[DFT-PBE] La3FeAl2O9 (P-3m1), +5.4% shear deformation between [1-100] and [11-20] (remark: doubtful): largest spin moment on one atom = 3.950 μB, energy relative to the unstrained cell = 10.12 meV/atom
[PBE+U] Lu2Gd2C7 (P2_1/c): largest spin moment on one atom = 6.870 μB
[PBE+U] Sr4Mn2Fe7O17 (P1): largest spin moment on one atom = 4.460 μB
[DFT (LDA)] H2PbNi2As2O10 (C2/m), on the lattice of H2PbRu2As2O10: largest spin moment on one atom = 0.708 μB
[mBJ] spinel CoRh2O4, biaxially strained by +1% in the (001) plane: largest spin moment on one atom = 2.748 μB; vs experimental value: unstrained CoRh2O4 (cubic spinel, Fd-3m): ordered moment 3.11 μB (for Co, 4 K, neutron powder diffraction)
[DFT (r2SCAN)] HfV2SnO8 (I-42m): largest spin moment on one atom = 1.130 μB
[PBE+U] Cu2NiV3O8 (C2/m): largest spin moment on one atom = 1.750 μB
[HSEsol] TiV3O6 (R3), +0.5% biaxial strain in the (0001) plane: largest spin moment on one atom = 1.774 μB
[PBEsol+U] Na2NiTiO4 (P2/m), +1.5% (100) biaxial strain, out-of-plane dimension fixed: largest spin moment on one atom = 1.745 μB
[PBE+U] La4CuVO8 (Cmmm): largest spin moment on one atom = 1.810 μB
[DFT-PBEsol] HgMnTe2 (R3m) (remark: not the ground state): largest spin moment on one atom = 4.298 μB
[DFT-PBEsol] Li4MnCo3O8 (R-3m), biaxially strained by -1% in the (0001) plane: largest spin moment on one atom = 2.275 μB
[WC] CoCl2, 2D sheet, uniaxial strain ε_xx = +2%, x ∥ shortest lattice vector: largest spin moment on one atom = 2.486 μB
[DFT (r2SCAN)] Sr4Mn6O18I (I23): largest spin moment on one atom = 2.830 μB
[DFT (LDA)] spinel MnIn2O4: largest spin moment on one atom = 4.326 μB
[DFT (LDA)] MnO (I-4m2): largest spin moment on one atom = 3.308 μB; vs experimental value: MnO (Fm-3m): ordered moment 4.892 μB (for Mn, bulk)